DFT results

Formula & Space group & System & Functional & Remark & Result & expt. \\
\hline
orthorhombic KBa$_2$O & Cmme & - & r2SCAN+rVV10 & - & net magnetization 0.00 μ_B/atom & - \\
orthorhombic NaLaAgSi$_3$ & Fmmm & - & r2SCAN meta-GGA & - & formation energy per atom -0.41 eV/atom & - \\
V4C & I41/amd & interstitial O & r2SCAN meta-GGA & - & single-atom oxygen binding energy in the host 3.61 eV; volume change on inserting one O atom 5.7 Å3; change in the cell's net magnetic moment due to a single oxygen interstitial 0.00 μ_B & - \\
orthorhombic Sc$_6$ZnTe$_2$(101) surface & Pnma & - & r2SCAN+rVV10 & - & surface formation energy 1.15 J m⁻² & - \\
tetragonal Cu$_2$BeGeS$_4$ & I$\bar{4}$ & - & r2SCAN+rVV10 & - & cell volume per atom 16.9 A^3/atom & - \\
orthorhombic ZnBe$_2$Te$_3$ & Imm2 & - & HSE06 with spin-orbit coupling where it matters, averaged at 300 K, over all directions & - & average effective mass of holes with the HSE06 hybrid functional 0.41 m0 & - \\
orthorhombic TiNb$_2$(001) surface & Cmcm & - & DFT (PBEsol) & - & work function Φ 4.62 eV & - \\
TaV2O6 & P1 & - & HSE06 hybrid DFT & - & formation energy per atom -2.73 eV/atom & - \\
N-niobia & C2/m & - & r2SCAN meta-GGA & - & formation energy per atom -2.88 eV/atom & Nb2O5 (phase not stated): formation enthalpy = -455.2 kcal/mol (298 K, combustion calorimetry) \\
orthorhombic Na$_3$AlP$_2$ & Ibam & - & TASK & - & theoretical difference between the minimum direct gap and the fundamental gap with the TASK functional 0.27 eV & - \\
cubic GdMn$_3$V$_4$O$_{12}$ & Im$\bar{3}$ & - & r2SCAN meta-GGA & - & cell volume per atom 10.2 A^3/atom & - \\
monoclinic Sr$_8$Fe$_3$N$_8$(110) surface & C2/m & - & r2SCAN meta-GGA & - & work function Φ 2.18 eV & - \\
triclinic BiGa$_{28}$Al$_3$O$_{48}$ & P1 & pH: 7 & a Pourbaix diagram (r2SCAN, with tabulated energies of ions and oxides) & - & Gibbs free energy relative to the stable Pourbaix phases at 1.23 V and pH 7 0.03 eV/atom; fraction of atoms, not counting oxygen and hydrogen, that pass into solution or the gas phase at pH 7 and a potential of 1.23 V 3 %; volume of oxygen-bearing solid decomposition products relative to the original volume at 1.23 V and pH 7 1.0 & - \\
Ca2ZnIrO6 & P21/c & - & r2SCAN meta-GGA & - & net magnetization 0.00 μ_B/atom & - \\
hexagonal U$_2$Co$_3$Al & P6$_3$/mmc & - & r2SCAN meta-GGA & - & net magnetization 0.00 μ_B/atom & - \\
orthorhombic cobalt monoboride (CoB) & Pnma & (210) face & r2SCAN meta-GGA & on (210), next to B and Co & r²SCAN co-adsorption energy of adjacent NH$_3$ fragments -1.22 eV & - \\
orthorhombic Ca$_3$Au$_3$In(130) surface & Cmcm & - & r2SCAN meta-GGA & - & work function Φ 3.33 eV & - \\
K2Cd(N3)4 & C2/m & - & r2SCAN+rVV10 & - & theoretical bandgap energy 3.31 eV & - \\
tetragonal Ni$_8$Sn & I4/mmm & - & r2SCAN meta-GGA & - & cell volume per atom 11.4 A^3/atom & - \\
tetragonal Mg$_3$Hg$_2$S$_5$ & I$\bar{4}$m2 & - & a search for surface states (r2SCAN+rVV10) & - & theoretical band gap narrowing due to unoccupied surface states 0.00 eV; theoretical extent of occupied surface states into the band gap 0.00 eV; theoretical portion of the bandgap spanned by surface states 0.00 eV & - \\
cubic Sc$_3$Ru$_4$Al & Im$\bar{3}$m & - & r2SCAN meta-GGA & - & formation energy per atom -0.59 eV/atom & - \\
cubic Mo$_{24}$Si$_7$P & Im$\bar{3}$ & element: P & r2SCAN, harmonic & - & softest optical mode frequency at the Γ point (r2SCAN, negative for an unstable mode) 133 cm⁻¹; highest q = 0 phonon frequency from the analytic part of the r2SCAN dynamical matrix 351 cm⁻¹; lowest r2SCAN vibrational frequency among modes that double the unit cell (negative for an imaginary mode) 84 cm⁻¹; largest imaginary phonon frequency (r2SCAN, given as negative, 0 if none) 0 cm⁻¹; highest phonon frequency calculated with r2SCAN 355 cm⁻¹; average phonon frequency (r2SCAN) 227 cm⁻¹ & - \\
cubic Ag$_3$Ge$_5$P$_6$ & I$\bar{4}$3m & - & r2SCAN+rVV10 & - & modulus of elasticity in shear 42 GPa; Young's modulus 106 GPa & - \\
tetragonal ZnIn$_2$SnP$_4$ & I$\bar{4}$2m & - & HSE06 with spin-orbit coupling & - & theoretical bandgap energy 1.43 eV & - \\